formula, space group, system, method, calculated band gap [eV], lab value
orthorhombic AuNb, Cmme, -, r²SCAN, 0.0, -
Ge4SSeTe2, R3m, at 4.5 GPa, TASK, 0.3, -
cubic V4GeTe8, F-43m, -, LDA, 0.0, -
In2Ga2AlAs3P2, Cm, -, DD-RSH-CAM, 1.5, -
Rb2CaThO4, P2/m, +3.6% biaxial strain in the (010) plane, MS1, 3.4, -
trigonal WTaSe3Te, P3m1, shear strain of +4.5% between the [0001] and [1-100] directions, HSE06+D3(BJ), 0.0, -
Ca3PbO5, P-43m, -, BEEF-vdW, 0.5, -
tetragonal Ni2PdHfGe2, P4mm, ε_biax = +3% in the (001) plane, HSE06, 0.0, -
monoclinic SbN2SeS, C2/m, -, SCAN+rVV10, 0.0, -
orthorhombic PdSr3Ba2, Immm, ε_biax = -0.8% in the (001) plane, r2SCAN+SOC, 0.0, -
tetragonal GeSi5, I-4m2, -, HISS, 1.4, -
monoclinic Ba2N2F, C2/c, -, OFR2, 0.0, -
Ti6ZnSn, Pm-3, -, HSE06, 0.0, -
tetragonal ordered Mg0.5Zn0.5S0.5Se0.5, P-4m2, ε_biax = +1% in the (001) plane, r2SCAN0, 4.2, -
CsKCd2As2, P4mm, on the lattice of RbKCd2As2, HSEsol, 0.9, -
zinc-blende AlP, -, "+2% strain along [110], no Poisson relaxation", HSE06, 2.3, "unstrained AlP (F-43m): band gap 2.45 eV (300 K, indirect absorption edge)"
monoclinic Al2Nb, P2/m, -, HSE03, 0.0, -
tetragonal PdIrY2C, P4/mmm, -, GGA-PBEsol, 0.0, -
Cd3ZnTe4, Amm2, "+3% uniaxial strain along [100], other dimensions held", PBE0-1/3, 2.6, -
orthorhombic PbRb2As2, Ibam, -, HSE06, 1.2, -
hexagonal In2LiPtTi2, P-6m2, using the Ti2PtPdIn2 cell parameters, BEEF-vdW, 0.0, -
rhombohedral CdB2GeO6, R-3, -, B1WC, 5.1, -
rhombohedral Pd3Ca2As, R-3m, -, HSE06, 0.0, -
monoclinic ordered SrSe0.2S0.6Te0.2, Cm, -, DD-r2SCANH, 3.8, -
rhombohedral CeNa2CsCl6, R3, -, PBE0, 5.7, -
tetragonal CaCs2H2F2, I4/mmm, -, PBE0+SOC, 5.3, -
Hg3ZnSe4, R3m, -1% biaxial strain in the (11-20) plane, HSE06, 0.2, -
ZrTiSi, I4/mmm, -, HISS, 0.0, -
tetragonal Ga2MgTe4, I-4, -, rev-vdW-DF2, 1.3, -
orthorhombic AlBN2, Pmc21, -, TASK, 5.6, -
InGa6P7, R3m, -, HSE06, 2.0, -
Hf6C2O, P-31m, -, HSE06, 0.0, -